Computed values

antifluorite Mg2Si by PBE → cell length a 6.359 Å, mass density 1.981 g cm⁻³, average distance from each atom to its closest neighbor 2.754 Å, average distance from Mg to its 4 nearest neighbors 2.754 Å; vs observed: a = 6.354 Å (β, precipitate in Al alloy), density 1.94 g/cm³ (fluorite, 293 K)
cubic Se3S [Im-3m] by LDA (remark: doubtful: the cell and its end members may not have kept one structure) → mixing enthalpy (reference states: S and Se, both in space group Pm-3m) 14.82 meV per atom
trigonal InAuBaAs2 [P3m1], v_Ba× center, 30-atom cell, from the pure elements by PBE+D3(BJ) (remark: doubtful: it includes the strain energy of another functional's geometry) → E_form 3.53 eV
rhombohedral BiNaF4(11-20) slab [R-3m], 6.2 Å film by PBEsol → calculated minimum direct band gap 3.786 eV
monoclinic Sn3Ge3N8 [Pm], v_Sn× center (site 1 of 3), 28-atom cell, from the pure elements by r2SCAN (remark: doubtful: it includes the strain energy of another functional's geometry) → E_form 7.91 eV
trigonal SnGe4C [P3m1] by optB88-vdW (remark: doubtful: it includes the strain energy of another functional's geometry) → enthalpy of formation 0.52 eV atom⁻¹
WSSe, sheet by r2SCAN (remark: doubtful) → ionisation energy 5.29 eV
CdBr2, Ga_Cd center in a sheet, 1 in 12 by r2SCAN → electron affinity 4.98 eV
orthorhombic RbCsO2(1 0 0) slab [Imm2], 10.5 Å film by PBE → electron affinity 1.08 eV
tetragonal AlGa2P3(1 0 0) slab [I-4m2], 5.8 Å film by PBE+D3 → electron affinity 5.08 eV
orthorhombic Zn6Zr3NbHf2 [Cmm2] by PBE → average volume per atom 18.2 Å^3/atom
trigonal Hg7Rb2 [P-3m1] by PBEsol → cell length a 6.853 Å, c 6.458 Å; vs observed: a = 6.843, c = 6.577 Å (Rietveld refinement of powder diffraction data)
trigonal AlAuTe2 [P3m1] by PBEsol → average volume per atom 30.2 Å^3/atom
cubic Ti2SrBaO6 [Fm-3m] by revPBE (remark: doubtful: it includes the strain energy of another functional's geometry) → ΔH_mix relative to SrTiO3 (I4/mcm) and BaTiO3 (I4/mcm) 6.074 meV per atom
triclinic Ga2BSbP2 [P1] by HSEsol → calculated energy band gap 0.87 eV
rhombohedral RuBiO3 [R3c] by PBEsol → average volume per atom 11.8 Å^3/atom
Pb3SSeTe [P3m1], Sb substituting for Te, 1 in 4 by PET-MAD-S 1.6 (machine-learned potential) → substitution energy E_sub 1.16 eV
trigonal In3PAs2(11-20) slab [P3m1], 8.5 Å film by PBE → ionisation energy 4.99 eV
RhCuAl4 [I422], neutral Al-on-Cu antisite, 24-atom cell by PBE → average outward displacement of the defect's nearest neighbors 0.073 Å, maximum host-atom displacement 0.123 Å
rhombohedral ZnMgTe2(11-20) slab [R3m], 4.4 Å film by PBE → ionisation energy 5.58 eV
orthorhombic Sn2F3I(1 1 0) slab [Cmcm], 8.1 Å film by HSE06@PBE → calculated minimum direct band gap 3.497 eV
B4 MgSe by PBE+D3(BJ) → calculated energy band gap 2.68 eV; vs observed: MgSe (zincblende, F-43m): band gap 4.0 eV
hexagonal AlW2N [P63/mmc] by PBE (remark: without LO-TO splitting) → highest phonon wavenumber at q = 0 (without LO–TO splitting) 577 cm⁻¹
hexagonal ZnMgSe2(10-10) slab [P63mc], 10.8 Å film by PBE → average distance from each atom to its closest neighbor 2.459 Å, extent of the slab's atomic coordinates along the surface normal 10.28 Å, shortest interatomic distance d_min 2.315 Å